SnGeSi4 (Imm2), (100) slab, H-terminated 8.1 Å slab; MS2; VBM depth below vacuum: 4.78 eV
Sn3Pb3S3Te2Se (Cm), neutral S-on-Pb antisite (site 2 of 2), 36-atom cell, chemical potentials of the pure elements; GGA-PBEsol; defect formation energy: 1.73 eV
ordered MoS0.75Se1.25 (P3m1), neutral S interstitial, 36-atom cell, chemical potentials of the pure elements; r²SCAN (remark: doubtful: it includes the strain energy of another functional's geometry); defect formation energy: 1.78 eV
ordered Ge0.5Si0.5S2 (I-4); GGA-PBEsol; cell length a: 5.546 Å; c lattice constant: 8.806 Å
Heusler AlFe2Mn, Co-for-Fe substitution, site fraction 1/16; PET-OMat-S (machine-learned potential) (remark: not the ground state); ΔE_sub: -0.25 eV
CuPt-ordered In0.5Al0.5P; GGA-PBE; atomic volume: 23.5 Å³ per atom
ordered CdSe0.75S0.25 (P-43m); GGA-PBE; cell length a: 6.134 Å
scandium zirconate (Sc4Zr3O12) (R-3); LDA (remark: doubtful: it includes the strain energy of another functional's geometry); formation energy: -3.78 eV/atom
HfSn3Se8 (P2/m); LDA; density of states within about 0.4 eV of the Fermi energy: 0.179 states/eV per atom
IrCo (R-3m), (11-20) surface, 6.5 Å film; LDA; E_surf: 3.26 J m-2
FeNi (R-3m), neutral Fe-on-Ni antisite, supercell of 32 atoms, under nickel-rich conditions; PET-OMat-S (machine-learned potential); defect formation energy: 0.18 eV
2H-zinc sulfide, (10-10) slab, 9.8 Å thick film; GGA-PBE; theoretical electronic band gap: 2.36 eV [measured: bulk ZnS (2H, P63mc): band gap 3.91 eV (2 K, gap at Gamma)]
WSn2 (P6222); r²SCAN; atomic volume: 19.5 Å³ per atom
As2Se3 (P21/c); PBE+D3(BJ); cell length a: 4.060 Å; unit-cell parameter b: 9.679 Å; c lattice constant: 12.81 Å; mass density: 5.365 g cm⁻³; mean NN distance: 2.440 Å; β (conventional cell): 108.0 ° [measured: a = 4.284 Å (X-ray diffraction, on the paper's own axes), density 4.85 g/cm³ (monoclinic, single crystal, 293 K)]
InGaAlP3 (P3m1), (11-20) surface, 4.0 Å film; HSE06@PBE; theoretical electronic band gap: 2.75 eV
t-hafnium oxide, neutral Hf-site vacancy, (001) biaxial strain ε = +1%, 24-atom cell, Hf-rich limit; MACE-MPA-0 (machine-learned potential); defect formation energy: 15.99 eV
NiRuSi2 (P4/mmm), (110) slab, 8.2 Å thick film; GGA-PBE; density of states within about 0.2 eV of the Fermi energy: 0.553 states/eV per atom
Mg4SiGe3N8 (P1); LDA; formation energy referenced to the Pna21 phases of MgGeN2 and MgSiN2: 3.155 meV/atom
theta-alumina, (100) slab, 11.6 Å thick film; GGA-PBEsol (remark: doubtful: it includes the strain energy of another functional's geometry); E_surf: 0.77 J m-2 [measured: Al2O3 (phase not stated): mean surface energy 0.905 J/m² (face)]
β-AlGaO3 (C2/m), (100) slab, 17.7 Å thick film; GGA-PBE; theoretical electronic band gap: 2.98 eV [measured: AlGaO3 (alloy, R-3c): band gap 6.45 eV (film, XPS energy-loss onset)]
AlGa3SrBa (P3m1), La-for-Sr substitution, site fraction 1/4; GGA-PBEsol; ΔE_sub: -0.42 eV
GaIn5AsN5 (Cm); MACE-MPA-0 (machine-learned potential); atomic volume: 17.1 Å³ per atom
K2NiF4-type ZrBa2O4, (001) slab, 13.4 Å thick film; MACE-MPA-0 (machine-learned potential); E_surf: 0.58 J m-2
Al3Co (P4/mmm), (110) slab, 3.9 Å thick film; CHGNet 0.3.0 (machine-learned potential); E_surf: 0.97 J m-2